Simulation summary

Task: estimate the vdW-DF3-opt1 result for orthorhombic C4H3F2N in Pbca, orthorhombic.
Answer: direction-averaged hole mass mh (harmonic mean) 2.576 m0

Task: estimate the SevenNet-l3i5 (machine-learned potential) result for trigonal TiNbNi2Zn2 in P-3m1, trigonal.
Answer: second-order elastic constant C44 35.93 GPa, isotropic Poisson ratio (VRH) 0.372, speed of sound (longitudinal, polycrystalline) 5.330 km/s, transverse sound velocity vt of the polycrystalline aggregate 2.404 km/s and Debye temperature from elastic constants 334.9 K

Q: What does r2SCAN give for GaAl3SbPAs2 in Imm2 (Imm2 order with 50% unlike pairs)?
A: The E − E(Amm2 ordering) is 16.62 meV per atom.

Q: What does HSE06 give for monoclinic ordered ScNbFeSi0.5Ge1.5 in Cm, monoclinic (+0.75% biaxial strain parallel to (100))?
A: The calculated band gap is 0.00 eV.

Q: What does HSE06 give for a two-dimensional crystal of SnSeTe (remark: doubtful: the gap is so narrow that the bands may be crossed or inverted)?
A: The calculated Eg (direct) is 0.826 eV.

In experiments on CdP2 (P43212) at ambient pressure, the band gap is 2.02 eV (single crystal, 293 K).
Task: estimate the TASK result for orthorhombic cadmium diphosphide (CdP2) in Pna21, orthorhombic (under 2 GPa pressure).
Answer: calculated band gap 2.15 eV

Q: What does r2SCAN give for monoclinic ordered TaCoSi0.5Ge0.5 in Pm, monoclinic?
A: The mass per unit volume is 11.35 g cm⁻³, the mean NN distance is 2.384 Å, the a-axis lattice constant is 4.153 Å, the length of lattice vector b is 3.347 Å, the cell length c is 6.224 Å and the β (conventional cell) is 101.0 deg.

Task: estimate the r2SCAN result for monoclinic ScTaCoSi2 in C2/m, monoclinic (+1% biaxial strain parallel to (010)).
Answer: a-axis lattice constant 9.596 Å, length of lattice vector b 3.842 Å, cell length c 9.196 Å, mass per unit volume 7.623 g cm⁻³, mean NN distance 2.409 Å and min. Sc–1NN distance 2.635 Å

Q: What does PBEsol give for hexagonal VNi6Ge6 in P6/mmm, hexagonal?
A: The volume is 12.7 A^3/atom.

Q: What does rVV10 give for Mo4ReS9Te in Cm?
A: The a-axis lattice constant is 18.17 Å, the length of lattice vector b is 3.278 Å, the cell length c is 9.835 Å, the mass per unit volume is 5.619 g cm⁻³, the mean NN distance is 2.446 Å and the β (conventional cell) is 95.61 deg.

Task: estimate the sX-LDA result for orthorhombic TaTi2C in Cmmm, orthorhombic.
Answer: electronic density of states near the Fermi level (within about 0.2 eV) 0.582 states/eV per atom and Fermi velocity averaged over the Fermi surface 3.581 10⁵ m/s

Q: What does HSE06+D3(BJ) give for rhombohedral titanium nitride bromide (TiNBr) in R-3m, rhombohedral (-0.75% biaxial strain parallel to (0001))?
A: The calculated Eg (direct) is 2.257 eV.

Q: What does PBEsol+DMFT give for Mn3FeCoGe3 in P6322?
A: The maximum long-time d-shell magnetic moment in the paramagnetic phase is 2.705 μ_B and the largest instantaneous d-shell magnetic moment is 3.088 μ_B.

Task: estimate the SevenNet-l3i5 (machine-learned potential) result for hexagonal CaCu in P63/mmc, hexagonal (at the lattice parameters of SrCu).
Answer: second-order elastic constant C11 42.53 GPa, second-order elastic constant C12 19.30 GPa, second-order elastic constant C13 -1.12 GPa, second-order elastic constant C33 -1.41 GPa and second-order elastic constant C44 0.77 GPa

Task: estimate the r2SCAN result for hexagonal BaSb in P63/mmc, hexagonal.
Answer: volume 44.1 A^3/atom

Q: What does PBEsol give for tetragonal CaCoNiSi2 in I-4m2, tetragonal (remark: without LO-TO splitting)?
A: The highest Γ-point phonon frequency is 378 cm-1.

Q: What does r2SCAN give for Ba3ZnSe4 in R-3c (+0.8% uniaxial strain along [0001])?
A: The a-axis lattice constant is 9.580 Å, the cell length c is 19.88 Å, the mass per unit volume is 5.002 g cm⁻³, the mean NN distance is 2.856 Å, the min. Ba–1NN distance is 3.355 Å and the maximum first-shell bond length around barium is 3.399 Å.

Q: What does PBEsol+D3(BJ) give for orthorhombic ordered Li4Sn0.5Ge0.5O4 in Amm2, orthorhombic?
A: The conduction-band effective mass is 0.58 m0.

Task: estimate the r2SCAN result for Sr2ZrO2S2 in I4/mmm.
Answer: ΔEf -2.96 eV per atom

Task: estimate the SevenNet-l3i5 (machine-learned potential) result for tetragonal TiZnIn2 in P4/mmm, tetragonal.
Answer: ΔEf -0.10 eV per atom

In the lab, unstrained BeS (F-43m) shows a band gap of 5.5 eV.
Q: What does HSE06 give for B3 beryllium sulfide (-0.75% biaxial strain parallel to (111))?
A: The calculated band gap is 4.01 eV.

Task: estimate the OFR2 result for tetragonal CrCo2Ge in P4/mmm, tetragonal (ε_biax = +1.6% in the (110) plane, all other strains zero).
Answer: magnetization M 1.00 μB per atom

Task: estimate the LDA result for trigonal SnTi3C2Se2 in P3m1, trigonal.
Answer: electronic density of states near the Fermi level (within about 0.2 eV) 0.401 states/eV per atom

Q: What does PBEsol+SOC give for rhombohedral Nb2Co3Ir in R-3m, rhombohedral?
A: The electronic density of states near the Fermi level (within about 0.2 eV) is 1.554 states/eV per atom.